First-principles data

formation of GeCl and CH₃Cl from GeCl₂ and CH₃ via gas-phase abstraction | CCSD(T)//ωB97X-D3(BJ) | enthalpy change of the reaction at 298 K 55.3 kJ/mol
c-BN, F substitutional on N (F_N), in the q = +2 charge state | PBEsol | direction-independent on-site spring constant k of fluorine 9.4 eV/Å²
180° domain wall on the (110) plane of Pca2_1 Zr₀.₇₅Hf₀.₂₅O₂, a twin that exchanges a and b, by the operation (b,-a,-c), cations ordered with one Hf in each 12-atom cell | HSE06 on r2SCAN+rVV10 geometries (remark: not checked against measurements) | calculated Eg (of a single domain, on the supercell's k-mesh) 5.6 eV | calculated Eg (with the walls, on the supercell's k-mesh) 5.4 eV | valence band edge relative to the single-domain value 0.06 eV | change in conduction band minimum from the single-domain value -0.15 eV
hydroxylated monoclinic HfO2(001), with 7.6 bridging OH per nm², reaction O-H* + Hf(NMe2)4 → O-Hf(NMe2)3* + HNMe2 (first ligand exchange), 1.06 nm² cell | r2SCAN+rVV10 (remark: crowded by its periodic images) | zero-point energy correction to the activation energy from the adsorbed state -0.05 eV | change in the transition-state energy on including ZPE, versus separated reactants -0.03 eV
4H-SiC, Mg substitutional on Si (Mg_Si), global-minimum configuration found for each charge state | HSE06 (remark: not checked against measurements) | (-1/-2) charge transition level above the VBM at -1.5% hydrostatic volume change 1.216 eV | (-1/-2) charge transition level above the VBM at +1.5% hydrostatic volume change 1.203 eV | ε(-1/-2) − E_VBM at -2% biaxial (001) strain 1.213 eV | ε(-1/-2) − E_VBM at +2% biaxial (001) strain 1.061 eV | defect level E(-1/-2) − Ev in the most stable orientation, uniaxially stressed along [100] to -1% strain 1.180 eV | defect level E(-1/-2) − Ev in the most stable orientation, uniaxially stressed along [100] to +1% strain 1.193 eV
bare α-Al2O3(0001), C atom (in C4H10AlO; bonded to H, O and 2 C) of reacted AlMe2(OiPr) (split into C4H10AlO (on Al and O) and CH3 (on Al)), coverage 0.73 per nm² | r2SCAN ΔSCF on r2SCAN+rVV10 geometries (remark: its lab check passed, but had no case like this; other products may be lower) | BE(C 1s) relative to E_vac of the surface prior to adsorption (single-line experimental calibration) 292.08 eV
electron-impact cracking of SnBr₃I gas to SnBr₃⁺ + I + 2e⁻ | PBE0-D3(BJ)//ωB97X-D3(BJ) (remark: not checked against measurements) | 0 K thermochemical limit for the reaction 10.59 eV
fluorite-type ScH₂ | rev-vdW-DF2 | cell volume per atom 9 Å^3/atom [expt.: volume 9.12 Å³/atom (diffraction)]
water-solvated [WO(C₄H₄O₅)(OH)₂] complex, distorted octahedral, singlet, ligand bound by 1 alcohol O and 2 carboxyl O, protonated at carboxyl O; ligand, in any protonation state: L-malate | ωB97M-V/SMD//B3LYP-D4 with no outer waters | intrinsic atomic orbital (IAO) charge of the W atom 2.12 e | intrinsic atomic orbital charge on the L-malate ligand -0.87 e | mean IAO charge of the hydroxo ligands -0.33 e | IAO partial charge on the oxo oxygen -0.60 e | net atomic charge of the most positive H from IAO population analysis 0.441 e
gas-phase dissociative ionization e⁻ + InH(OtBu) → InH + OtBu⁺ (rearranged) + 2 e⁻ | CCSD(T)//ωB97X-D3(BJ) (remark: not checked against measurements) | 0 K thermochemical limit for the reaction 7.90 eV
sinoite (Si₂N₂O), interstitial H atom (Hᵢ), μ_tot(q = +1) = 0 μB, μ_tot(q = 0) = 1 μB | HSE06 (remark: a lower electronic state was found; one charge is never the lowest (negative U); the carrier changes its orbital on the way; one vibration describes it poorly; from an extrapolated curve; such barriers missed their lab check, and real ones can be far lower) | classical electron capture barrier at charge +1 from the configuration coordinate diagram 0.17 eV | electron capture barrier from Marcus theory (initial charge state +1) 0.20 eV | activation barrier for capture of a hole at charge 0, Marcus model 0.01 eV
anatase-type TiO₂ containing 1 oxygen vacancy and 2 Ti-site Ga for every 8 formula units, lowest-energy arrangement identified, zero stress, space group C2/m, ideal anatase cell setting with a ≤ b | r2SCAN+rVV10 (remark: this method missed its lab check; the anatase cell is probably only metastable) | wavenumber of the soft transverse optical phonon polarised along a 301 cm-1 | frequency of the soft mode polarized along b 212 cm-1 | soft-mode frequency along the c axis 316 cm-1 | a-axis soft-mode contribution normalized to the a-axis ionic dielectric constant 0.12 | soft-mode dielectric strength normalised to the sum over all polar phonons (E ∥ b) 0.10 | ratio of the soft-mode dielectric strength to the ionic permittivity along c 0.17
SiO₂/Si(110) interface, O atom (bonded to 2 Si at 1.66 to 1.68 Å with an angle of 120°; 1.5 Å from the defect's centre; 0.3 Å into the Si from the interface) at a Si vacancy (charge 0; 1.0 Å into the Si from the interface) in a stack | PBEsol ΔSCF on HSE06 geometries (remark: atoms' shifts narrowly missed their lab check; one small model of the interface; atoms move off their sites) | ΔBE (O 1s, same atom, with defect minus without) 0.21 eV | O 1s core-level shift in the initial-state approximation, with respect to the same atom in the absence of the defect 0.29 eV | final-state component of the O 1s CLS vs. the same atom in the defect-free cell -0.08 eV
amorphous InGaZnO4, O atom (bonded to 2 In and 2 Zn; 2.67 Å from the defect) at interstitial H (charge +1; as a hydroxyl; nearest metals Ga at 2.4 Å, Zn at 2.5 Å, Zn at 2.7 Å, Zn at 2.8 Å and Ga at 3.0 Å) | HSE06 on r2SCAN geometries (remark: such values missed their lab check; a learned potential made the glass) | C_Q(¹⁷O) -3.04 MHz
adsorbed sulfur atom on freestanding single-layer MoS₂ (2H phase) under a biaxial tensile strain of 2% | rev-vdW-DF2 | stable charge state at midgap Fermi level 0.00 e
a free-standing (111) film of 5 cation layers cut from monoclinic (P21/c) ZrO2, at -1.5% biaxial strain, bare | r2SCAN+rVV10 (remark: not checked against measurements) | average bond length d_avg of surface O coordinated to 2 metal atoms 2.00 Å | mean Bader charge qB of μ_2-O at the surface -1.26 e | average bond length d_avg of surface O coordinated to 3 metal atoms 2.14 Å | mean Bader charge qB of μ_3-O at the surface -1.33 e | average bond length d_avg of surface O coordinated to 4 metal atoms 2.21 Å | mean Bader charge qB of μ_4-O at the surface -1.35 e
Re at the Mo(110)/Si-terminated 3C-SiC(111) coincidence interface, one solute per 0.84 nm² of interface, lattice-matched at 6:5 surface cells with a 19.5° twist, mismatch strain of 2.3% and 0.2% taken up by SiC | PBEsol (remark: the same calculation in r2SCAN missed its lab check; an idealized interface, with no sites tried inside the SiC; includes a transfer of charge that parted faces wouldn't have) | free-surface minus interface segregation energy per solute atom (Rice-Wang, negative = embrittling), with the solute on the SiC fracture surface 1.95 eV
reaction Me-amd* → CH3NC(CH3)NCH2* + H* on Ni(111), Me-amd: N,N'-dimethylacetamidinate | harmonic transition-state theory on rev-vdW-DF2 (remark: this method missed its lab check on barriers) | log10 k_fwd (s⁻¹) at 200 °C 8.7 | log10 k_fwd (s⁻¹) at 300 °C 9.5 | log10 k_fwd (s⁻¹) at 400 °C 10.1 | log10 of the reverse rate constant in s⁻¹ at 300 °C, per site at unit coverages 6.8
pair of neutral Mn and Ge atoms in vacuum, lowest-energy state found, separate α and β spatial orbitals | scalar-relativistic r2SCAN (remark: spin-contaminated, so the true ground state's may differ) | difference between the numbers of majority- and minority-spin electrons at 1.5 Å 3 | difference between the numbers of majority- and minority-spin electrons at 1.6 Å 3 | difference between the numbers of majority- and minority-spin electrons at 1.8 Å 3 | difference between the numbers of majority- and minority-spin electrons at 2 Å 3 | difference between the numbers of majority- and minority-spin electrons at 2.2 Å 3
fragmentation of a free WBr molecule into the W⁻ anion and atomic bromine upon electron capture | B2GP-PLYP-D3(BJ)//ωB97X-D3(BJ) (remark: not checked against measurements) | 0 K thermochemical limit for the reaction 2.74 eV
pair of neutral Br and Hf atoms in vacuum, state: lowest found, ratio: interaction energy / unscreened nuclear repulsion energy | scalar-relativistic r2SCAN (remark: not checked against measurements; lacks spin-orbit coupling, which matters here) | screening function χ at an internuclear separation of 1.8 Å 0.000129 | screening function χ at an internuclear separation of 2 Å -0.000116 | screening function χ at an internuclear separation of 2.2 Å -0.000241
aqueous [As(C3H2O4)(OH)4]⁻, trigonal bipyramidal, singlet, ligand bound by 1 carboxyl O; ligand, in any protonation state: malonate | ωB97M-V/SMD//B3LYP-D4 with 12 explicit outer waters | sum of IAO charges on the outer-shell water molecules -0.18 e
Mo [Im-3m], (12 5 5) surface plane, vicinal to (211), no surface reconstruction | RPBE on rescaled PBEsol geometries (remark: not checked against measurements) | E_vac − EF 3.8 eV
an isolated pair of neutral Co and Ba atoms, lowest electronic state found, head-on collision, by centre-of-mass energy | scalar-relativistic PBE0 (remark: not checked against measurements) | r_min at 1 eV 1.841 Å | r_min at 3 eV 1.704 Å | r_min at 10 eV 1.517 Å | r_min at 30 eV 1.314 Å | r_min at 100 eV 1.073 Å | r_min at 300 eV 0.859 Å
Pt₅P₂ [C2/c], r2SCAN-optimized geometry with lattice parameters b < c < a | LAK + Boltzmann transport with a constant mean free path (remark: the same calculation in r2SCAN missed its lab check) | 295 K Hall concentration (unsigned, from the mean Hall coefficient) 10.2 ×10²² cm⁻³ | Hall mobility at 295 K divided by the mean free path in nm 0.342 cm2/V·s
ThCr2Si2-type ScCo₂Si₂ | PBEsol + Boltzmann transport (remark: the same calculation in r2SCAN missed its lab check) | electrical resistivity due to phonon scattering at 295 K, current along a 22.6 μΩ-cm | c-axis phonon-limited resistivity at 295 K 10.5 μΩ-cm | phonon-limited electrical resistivity at 295 K, averaged over directions 16.3 μΩ-cm
polar-oriented GaN with Si₃N₄ overlayers, Si atom (bonded to 3 N at 1.68 to 1.72 Å and 1 Si at 2.33 Å; 4.0 Å from the defect's centre; 2.3 Å into the amorphous Si3N4 from the interface at the N face (000-1) of GaN) at an N vacancy (charge -1; 5.5 Å into the amorphous Si3N4 from the interface at the Ga face (0001) of GaN) in a stack | r2SCAN ΔSCF on HSE06 geometries (remark: atoms' shifts narrowly missed their lab check; one small model of the interface; includes a wider rearrangement of the stack; atoms move off their sites; a bond of the stack has broken; the frozen core made Si's shifts 12% too large in test molecules) | Si 2p core-level shift with respect to the mean binding energy in the interior of a-Si₃N₄ without the defect -1.33 eV
orthorhombic SrBi₂Ta₂O₉ [Cmc2₁], Nb substitutional on Bi (Nb_Bi) | r2SCAN with HSE06 band edges + a polaron self-interaction correction (remark: such peaks were too low in GaN) | PL band maximum ħω_max for radiative capture of a VBM hole in charge state +1 2.43 eV
hexafluoroacetylacetone (enol) adsorbed on hydroxylated hexagonal La2O3(0001), with 10.0 OH per nm², adsorbed as the whole molecule, 0.83 per square nanometre | r2SCAN+rVV10 (remark: not checked against measurements; one of several forms of this termination; the surface is metastable, as it has a lower form; a bond of the surface opens) | adsorbate binding energy Eb (more negative = stronger binding) -2.03 eV
wurtzite AlN [P63mc], interstitial H, charge +1, no free-carrier scattering, averaged over directions | PBEsol (partly with r2SCAN force constants) + T-matrix and Boltzmann transport (remark: the same calculation in r2SCAN missed its lab check on dopants that give free carriers; the defect's scattering is probably a little low; rough, as an atom is too loosely held to be harmonic) | defect concentration nd that lowers κL by 10% at 300 K 1.8e+18 cm⁻³ | defect concentration nd that lowers κL by 50% at 300 K 4.7e+19 cm⁻³
aqueous-phase Ge–Si bond scission by HF₂⁻ in the Ge(OSiH₃)₃-SiH₃ model cluster for SiGe under native oxide, 1 M etchant, 3 more waters treated explicitly, associative channel | ωB97M-V/SMD//B3LYP-D4 (remark: this method missed its lab check) | Gibbs free energy of the reactant complex relative to the separated reactants at 25 °C 25.3 kJ/mol | ΔG_TS1 vs. isolated reactants (Ge–F bond making plus 2 H transfers, T = 25 °C) 37.6 kJ/mol | ΔG for forming the first intermediate, an adduct, from the separate reactants at 25 °C 20.4 kJ/mol | ΔG‡ of TS2 (Ge–F bond making with H transfer, 25 °C) measured from the separated reactants 67.8 kJ/mol | relative free energy at 25 °C of the adduct formed as the second intermediate, with the sum of the isolated reactants set to zero 62.7 kJ/mol | ΔG‡ for Ge-Si cleavage with H transfer via TS3 measured from the separated reactants at 25 °C 164.7 kJ/mol
cubic diamond (C), substitutional Na (Na_C), global-minimum configuration found for each charge state | HSE06 | hydrostatic strain-induced shift in formation energy for charge state q = 0 at ΔV/V = -1.5% 458 meV | hydrostatic strain-induced shift in formation energy for charge state q = 0 at ΔV/V = +1.5% -452 meV | strain-induced change in formation energy of the defect in charge state 0, most favourable orientation, (001) biaxial strain of -2% 1030 meV | strain-induced change in formation energy of the defect in charge state 0, most favourable orientation, (001) biaxial strain of +2% -1099 meV | formation energy at -1% strain under [110] uniaxial stress relative to the unstrained crystal, charge state 0, energetically most favourable orientation 237 meV | formation energy at +1% strain under [110] uniaxial stress relative to the unstrained crystal, charge state 0, energetically most favourable orientation -288 meV